First-principles data

Formula, Symmetry, System, experimental value, Theory, Remark, Result
GaLiF4, R-3m, -, -, PET-MAD-S 1.6+D3(BJ) (machine-learned potential), -, elastic constant C11 122.4 GPa; elastic constant C12 105.4 GPa; elastic constant C13 58.65 GPa; elastic constant C33 107.3 GPa; elastic constant C44 50.78 GPa
Ti3ZrSi8, C222, -, -, DFT-PBEsol, -, lattice constant a 8.302 Å; lattice constant b 8.634 Å; lattice constant c 4.841 Å; density 4.398 g/cm³; mean distance to the nearest neighbour 2.544 Å; shortest distance from Si to its first shell of neighbours 2.515 Å
AlSb (aluminium antimonide), -, -, volume = 28.86 Å³/atom (diffraction), DFT (r2SCAN), -, volume 29.4 Å³/atom
Zr2LaKO6, Pmm2, -, -, MACE-MPA-0 (machine-learned potential), -, lowest optical phonon at the zone centre (negative if imaginary) 48.96 cm⁻¹
ReMoTe4, P-6m2, under an applied pressure of 1.5 GPa, -, HSEsol, -, net magnetic moment 0.17 μB/atom
CrLiPO4, I-4, -, -, PET-OMat-S (machine-learned potential), without LO-TO splitting, highest zone-center phonon frequency 961 cm-1
TaLi2SbO6, R-3, -, -, CHGNet 0.3.0 (machine-learned potential), without LO-TO splitting, highest zone-center phonon frequency 840 cm-1
Li2Ni3O3F2, I4/mmm, -, -, DFT (r2SCAN), -, net magnetic moment 0.00 μB/atom